DFT-HSE06 run on orthorhombic Be₃Se₂S in Cmc2₁ finished: calculated electronic band gap = 4.22 eV
DFT-r2SCAN run on tetragonal LaPaO₄(112) slab in I4₁/amd finished: surface energy σ = 0.75 J m-2
DFT-r2SCAN run on monoclinic ordered TiGe₀.₅Si₁.₅ in C2 finished: volume = 14.4 A^3/atom
DFT-r2SCAN run on monoclinic Pb₂YSbO₆ in C2/c finished: Eb (hydrogenic donor) = 4.4 meV, orbit radius of a donor electron in the hydrogenic model = 36.1 Å, static dielectric constant for point-charge screening = 44.9
r²SCAN+rVV10 run on KNaSr2Ir6Si6 in P4mm finished: modulus of elasticity in shear = 50 GPa, elastic modulus = 121 GPa
DFT-r2SCAN run on rhombohedral FeSn(BO₃)₂ in R3̄ finished: modulus of elasticity in shear = 69 GPa, elastic modulus = 181 GPa
DFT-r2SCAN run on Zr2Fe3Co in R-3m, (01-15) surface finished: work function Φ = 3.84 eV
DFT-r2SCAN run on cubic LuNi₄In in F4̄3m finished: enthalpy of formation = -0.39 eV per atom
DFT-r2SCAN run on orthorhombic Ba₂Zr₃Ir₇Pt₂Al₅ in Amm2 finished: enthalpy of formation = -0.95 eV per atom
DFT-r2SCAN run on orthorhombic Sc₂ZrCo₃Si₃ in Pnma finished: B0 = 143 GPa
DFT-r2SCAN run on tetragonal CsNiCuP₂ in I4̄m2 finished: modulus of elasticity in shear = 25 GPa, elastic modulus = 63 GPa
DFT-HSE06 run on rhombohedral CdGaPS in R3m finished: calculated Eg^dir = 2.20 eV, calculated band gap including spin-orbit coupling = 2.17 eV
DFT-r2SCAN run on cubic TaMo(210) slab in Pm3̄m finished: work function Φ = 4.06 eV
DFT-r2SCAN run on monoclinic In₈Ga₃N₁₁ in P2₁ finished: B0 = 154 GPa
r²SCAN+rVV10 run on trigonal Ca₄Mg₂Sb₂S₃ in P3̄m1 finished: volume = 25.3 A^3/atom
DFT-r2SCAN run on Gd2MgHfO6 in Ibca finished: volume = 13.8 A^3/atom
r²SCAN+U run on Mn4Sb2O9 in Pbcn finished: magnetization M = 0.00 μB/atom
DFT-r2SCAN run on orthorhombic Ba₂Ti₃O₈(111) slab in Pmmn finished: surface energy σ = 1.19 J m-2
DFT-r2SCAN run on orthorhombic ScRhB₂(100) slab in Pnma finished: work function Φ = 2.93 eV
DFT-r2SCAN run on cubic Ni₄Cu₄Bi₃Sb in Fm3̄m finished: B0 = 107 GPa
r²SCAN+U run on tetragonal CaV₄O₉ in P4/n finished: ρ = 3.73 g/cc, energy above the convex hull of competing phases = 8 meV/atom
DFT-r2SCAN run on NbO-type molybdenum mononitride finished: B0 = 333 GPa; vs experimental value: MoN (P63mc): bulk modulus 360 GPa (polycrystal, ultrasonic velocities)
DFT-r2SCAN run on orthorhombic VMnP(013) slab in Pnma finished: surface energy σ = 1.95 J m-2
DFT-r2SCAN run on monoclinic Zr₂₃O₄N₂₈(010) slab in C2/m finished: surface energy σ = 2.06 J m-2
r²SCAN+rVV10 run on orthorhombic cesium tellurate (Cs₂TeO₄) in Pnma, V_O×, O-rich finished: E_form = 1.21 eV
DFT-r2SCAN run on orthorhombic K₂MgS₂ in Ibam finished: EST (hole) = 0.29 eV, self-trapped hole level depth = 1.09 eV
DFT-r2SCAN run on orthorhombic ScVO₃(111) slab in Ibca finished: ionization energy = 3.87 eV
r²SCAN+rVV10 run on rhombohedral Pt₂Se₃ in R3̄m finished: magnetization M = 0.00 μB/atom
DFT-r2SCAN run on Li3CuAl2O4F2 in R-3m (remark: no self-trapped carrier was found) finished: EST (hole) = 0.00 eV
RPBE run on tetragonal SmPt₃Ge(111) slab in P4mm finished: DFT (RPBE) adsorption energy for O* = 0.55 eV, adsorption energy of CO calculated with the RPBE functional = -1.01 eV, ΔE(*O) − ΔE(*CO) (GGA-RPBE) = 1.56 eV
BEEF-vdW run on trigonal KW₇N₁₂ in P3̄1m, Hᵢ finished: ΔM_tot of the cell on adding one H atom = 0.00 Bohr magnetons
r²SCAN+rVV10 run on KHf4Cu2Si4P2Se2F in I4/mmm finished: magnetization M = 0.00 μB/atom